crystal; space group; case; theory; result; observed
Ag4IrCu; No. 97; -; BEEF-vdW; formation energy from the elements 0.3 eV per atom; -
RbCdAsBr3Cl3; No. 1; in the unit cell of RbCdSbBr3Cl3; PBE0+SOC; theoretical min. direct gap 4.756 eV; -
MoNiAl2; No. 225; +3% equibiaxial strain in (001); LDA; "density of states N(E) averaged over approximately E_F ± 0.2 eV 0.908 states/eV per atom; average band velocity magnitude at E_F 3.453 10⁵ m/s; mean biaxial stress (tension positive) 6.454 GPa"; -
Sr4CdS5; No. 139; -; SevenNet-l3i5+D3(BJ) (machine-learned potential); incompressibility 55 GPa; -
Sn2TiSe6; C2/m; -; vdW-DF2; formation energy from the elements -0.5 eV per atom; -
TaPt2; No. 63; under uniaxial strain of -0.75% in the [100] direction; PBEsol; "a 8.328 Å; lattice parameter b 4.783 Å; c lattice constant 4.783 Å; ρ 19.91 g/cc; nearest-neighbor distance averaged over all atoms 2.723 Å; shortest center-to-vertex distance in the Pt coordination polyhedron 2.712 Å"; TaPt2 (Cmcm): a = 8.403, b = 4.785, c = 4.744 Å (diffraction, on the paper's own axes)
Cu4Sn; No. 87; -; HSE06; average volume per atom 14 A^3/atom; -
AgNi7; P4/mmm; -; vdW-DF-cx; "density of states N(E) averaged over approximately E_F ± 0.2 eV 1.552 states/eV per atom; spin polarization near E_F -76.75 %; maximum site-projected spin moment 0.637 μ_B"; -